{"compound": "Al3PAs2", "space_group": "I-4m2", "method": "PET-OMat-S (machine-learned potential)", "bulk modulus B0 [GPa]": 72}
{"compound": "ordered In0.25Ga0.75Se0.75S0.25", "space_group": "P3m1, No. 156", "method": "PBE+D3(BJ)", "unit-cell parameter a [Å]": 3.784, "lattice parameter c [Å]": 15.89, "theoretical density [g/cc]": 4.994, "mean nearest-neighbour distance [Å]": 2.489, "d_min(Se–first shell) [Å]": 2.477, "largest Se–ligand distance in the first coordination shell [Å]": 2.609}
{"compound": "LaRu3GeSi", "space_group": "P6/mmm", "method": "GGA-PBE", "electronic DOS in a window of about ±0.4 eV centered on the Fermi energy [states/eV per atom]": 0.865}
{"compound": "CuCo3", "space_group": "P-3m1, No. 164", "system": "+0.75% (11-20) biaxial strain", "method": "MEAM (force field)", "atomic volume [Å^3/atom]": 11}
{"compound": "Mg", "space_group": "Fm-3m, No. 225", "experiment": "Mg (P63/mmc): bulk modulus 34.1 GPa (298 K)", "method": "GGA-PBEsol", "bulk modulus B0 [GPa]": 37}
{"compound": "Sn2GeSi4", "space_group": "R3m", "system": "-0.5% biaxial strain in the (0001) plane", "method": "GGA-PBE", "unit-cell parameter a [Å]": 4.082, "lattice parameter c [Å]": 71.91, "theoretical density [g/cc]": 4.056, "mean nearest-neighbour distance [Å]": 2.471, "d_min(Sn–first shell) [Å]": 2.551, "largest Sn–ligand distance in the first coordination shell [Å]": 2.751}
{"compound": "BiVN2F2", "space_group": "Cmmm", "system": "+2.25% shear strain between [001] and [100]", "method": "GGA-PBE", "net magnetic moment μ [μB per atom]": 0.2}
{"compound": "MoTiPb2O6", "space_group": "Fm-3m, No. 225", "method": "PET-OMat-S (machine-learned potential)", "atomic volume [Å^3/atom]": 13}
{"compound": "rocksalt YN", "space_group": "Fm-3m, No. 225", "experiment": "volume 14.50 Å³/atom (diffraction)", "method": "LDA", "atomic volume [Å^3/atom]": 14}
{"compound": "VNbN2", "space_group": "P4/mmm, No. 123", "method": "r²SCAN", "remark": "doubtful", "net magnetic moment μ [μB per atom]": 0.4}
{"compound": "Sc2InN3", "space_group": "P-3m1, No. 164", "method": "PBE+rVV10L", "atomic volume [Å^3/atom]": 12}
{"compound": "ordered Hg0.5Zn0.5S", "space_group": "P3m1, No. 156", "method": "PET-MAD-S 1.6 (machine-learned potential)", "lowest zone-center optical phonon frequency (negative if imaginary) [cm⁻¹]": 38.13}